{"formula": "Pd2Au3Ag2Si3", "sg": "P2/m", "xc": "GGA-PBE", "calculated band gap [eV]": 0.00}
{"formula": "Pb2CuO2Cl2", "sg": "I4/mmm", "case": "in the unit cell of Ca2CuO2Cl2", "xc": "LDA+U", "density of states within about 0.2 eV of the Fermi level [states/eV per atom]": 0.122}
{"formula": "Pd2Se3S", "sg": "P2_1", "case": "uniaxial strain ∥ [010]: -0.5%", "xc": "rev-vdW-DF2", "volume [Å³/atom]": 20.9}
{"formula": "PtNi3Al4", "sg": "Pm", "case": "uniaxial strain ∥ [010]: +1%", "xc": "SevenNet-0 (machine-learned potential)", "energy relative to the unstrained cell [meV/atom]": 0.487, "uniaxial stress, positive in tension [GPa]": 1.234}
{"formula": "cubic SrTiO3", "sg": "Pm-3m", "case": "-1.5% uniaxial strain along [001], other dimensions held", "xc": "GGA-PBEsol", "energy relative to the unstrained cell [meV/atom]": 3.290, "uniaxial stress, positive in tension [GPa]": -5.649}
{"formula": "HfSiC2", "sg": "Cm", "xc": "GGA-PBEsol", "hole mass (harmonic mean over directions) [m_e]": 1.101}
{"formula": "LaMnSi", "sg": "P4/nmm", "case": "alternating spin-up and spin-down (100) planes", "xc": "GGA-PBEsol", "density of states within about 0.4 eV of the Fermi level [states/eV per atom]": 1.006, "largest spin moment on one atom [μB]": 2.438, "energy relative to the ferromagnetic start [meV per Mn atom]": 39.85, "experiment": "LaMnSi (P4/nmm): ordered moment 3.27 μB (powder, for Mn, 1.4 K, neutron diffraction)"}
{"formula": "LiV2O4 spinel", "case": "ε_biax = -1.5% in the (001) plane", "xc": "CHGNet 0.3.0 (machine-learned potential)", "energy relative to the unstrained cell [meV/atom]": 0.347, "mean in-plane stress, positive in tension [GPa]": -0.526}
{"formula": "HfNbV2O8", "sg": "P2/m", "case": "ε_biax = +3% in the (001) plane", "xc": "DFT-LDA", "lattice constant a [Å]": 4.749, "lattice constant b [Å]": 3.101, "lattice constant c [Å]": 8.861, "density [g/cm³]": 6.378, "mean distance to the nearest neighbour [Å]": 1.952, "shortest distance from Hf to its first shell of neighbours [Å]": 2.047}
{"formula": "CoNiB2", "sg": "Amm2", "case": "ε_biax = +3% in the (001) plane", "xc": "GGA-PBEsol", "density of states within about 0.2 eV of the Fermi level [states/eV per atom]": 0.537, "mean Fermi velocity [10⁵ m/s]": 3.142, "energy relative to the unstrained cell [meV/atom]": 19.65}
{"formula": "La2TiFeO6", "sg": "P4/mmm", "xc": "r²SCAN", "net moment [μB/atom]": 0.40}
{"formula": "Rb2PdC2", "sg": "P-3m1", "case": "-0.75% biaxial strain in the (0001) plane", "xc": "GGA-PBE", "strain normal to the (0001) plane [%]": 0.066}
{"formula": "MoReS2Te2", "sg": "P3m1", "case": "+1% biaxial strain in the (0001) plane", "xc": "PBE+D3(BJ)", "strain normal to the (0001) plane [%]": -0.789}
{"formula": "tiemannite (HgSe)", "case": "external pressure of 0.5 GPa", "xc": "GGA-PBEsol", "remark": "without LO-TO splitting", "top optical phonon [cm-1]": 127, "experiment": "HgSe (F-43m) at ambient pressure: highest zone-centre phonon 133 cm⁻¹ (90 K, Raman scattering)"}
{"formula": "WMo7N8", "sg": "P3m1", "xc": "GGA-PBE", "volume [Å³/atom]": 10.2}
{"formula": "CdZn4S5", "sg": "R3m", "case": "-2.4% biaxial strain in the (0001) plane", "xc": "GGA-PBEsol", "volume [Å³/atom]": 19.6}
{"formula": "B2 LiAu", "case": "(111) plane strained biaxially by +3%, remaining dimensions unchanged", "xc": "GGA-PBEsol", "density of states within about 0.2 eV of the Fermi level [states/eV per atom]": 0.236, "mean Fermi velocity [10⁵ m/s]": 11.11, "energy relative to the unstrained cell [meV/atom]": 12.79, "mean in-plane stress, positive in tension [GPa]": 4.369}
{"formula": "Cd3F2Br2Cl2", "sg": "Fmmm", "case": "uniaxial strain ∥ [001]: -0.5%", "xc": "GGA-PBE", "lattice constant a [Å]": 8.624, "lattice constant b [Å]": 10.82, "lattice constant c [Å]": 11.52, "density [g/cm³]": 3.744, "mean distance to the nearest neighbour [Å]": 2.408, "shortest distance from F to its first shell of neighbours [Å]": 2.156}
{"formula": "La2Lu2N3F3", "sg": "Pm", "case": "-2% biaxial strain in the (001) plane", "xc": "r²SCAN", "longest distance from La to its first shell of neighbours [Å]": 2.753, "strain normal to the (001) plane [%]": 2.090}
{"formula": "anatase-type SnO2", "sg": "I4_1/amd", "xc": "HSE06@PBE", "calculated band gap [eV]": 3.27, "experiment": "SnO2 (P42/mnm): band gap 3.7 eV (n-type)"}
{"formula": "W2TiIrO8", "sg": "Cmm2", "xc": "PET-OMat-S (machine-learned potential)", "remark": "doubtful: it relaxed to a cell whose proportions differ from the given one's by over 8%", "shear modulus (Hill average) [GPa]": 80.54, "Young's modulus (Hill average) [GPa]": 215.8, "Poisson's ratio (Hill average)": 0.340, "longitudinal speed of sound in a polycrystal [km/s]": 6.145, "transverse speed of sound in a polycrystal [km/s]": 3.028, "elastic Debye temperature [K]": 447.2}
{"formula": "rhombohedral BaTiO3", "case": "+3% [0001] uniaxial strain, lateral dimensions fixed", "xc": "revPBE", "remark": "doubtful", "hole mass (harmonic mean over directions) [m_e]": 1.269}
{"formula": "Nb2O5", "sg": "Pbam", "case": "uniaxial strain ∥ [010]: +0.5%", "xc": "revTPSS", "remark": "doubtful", "hole mass (harmonic mean over directions) [m_e]": 3.948}
{"formula": "Mn2Co", "sg": "Fmmm", "xc": "GGA-PBEsol", "calculated band gap [eV]": 0.00}
{"formula": "NbWSe2Te2", "sg": "P3m1", "xc": "PBE+D3(BJ)", "volume [Å³/atom]": 22.5}
{"formula": "BaSrTi2O6", "sg": "Fm-3m", "case": "ε_biax = -1.5% in the (111) plane", "xc": "GGA-PBEsol", "volume [Å³/atom]": 12.0}
{"formula": "InF3", "sg": "Pm-3m", "case": "on the lattice of ScF3", "xc": "GW (G₀W₀@PBE)", "calculated band gap [eV]": 8.10, "experiment": "unstrained InF3 (R-3c): band gap 8.2 eV"}
{"formula": "AgLaF4", "sg": "P-6m2", "xc": "HSE", "calculated smallest direct gap [eV]": 4.590}
{"formula": "Si2C3", "sg": "I-4m2", "case": "uniaxial strain ∥ [001]: -1.2%", "xc": "r²SCAN", "mean electron mass [m_e]": 0.36}
{"formula": "HfTiO4", "sg": "I4_1md", "case": "ε_biax = +1.5% in the (001) plane", "xc": "GGA-PBEsol", "mean electron mass [m_e]": 1.24}
{"formula": "CuGaS2", "sg": "P4/mmm", "xc": "PBE+D3(BJ)", "density of states within about 0.2 eV of the Fermi level [states/eV per atom]": 0.376, "mean Fermi velocity [10⁵ m/s]": 6.988, "shear modulus (Hill average) [GPa]": 50.46, "Young's modulus (Hill average) [GPa]": 130.2, "elastic constant C11 [GPa]": 161.9, "elastic constant C12 [GPa]": 70.85}
{"formula": "Co3NiSi8", "sg": "Cmmm", "case": "ε_biax = +0.8% in the (001) plane", "xc": "GGA-PBEsol", "longest distance from Ni to its first shell of neighbours [Å]": 2.346, "strain normal to the (001) plane [%]": -0.646}